First-principles data

Compound & Symmetry & Method & Remark & Result & experiment \\
\hline
SnGe8Si3 & P3m1 & LDA & - & volume 22 Å3/atom & - \\
scheelite-type BaMoO₄ & I4₁/a & PBEsol & - & bulk modulus K 63 GPa & bulk modulus 56 GPa (scheelite, high-pressure synchrotron powder X-ray diffraction) \\
tetragonal Ag₅GaZr & P4/mmm & r2SCAN & doubtful & room-temperature resistivity 60 μΩ cm & - \\
tetragonal Pd₂TaW & P4mm & rev-vdW-DF2 & - & DOS near EF (about ±0.2 eV) 1.120 states/eV per atom; average electron speed at the Fermi level 2.649 10⁵ m/s & - \\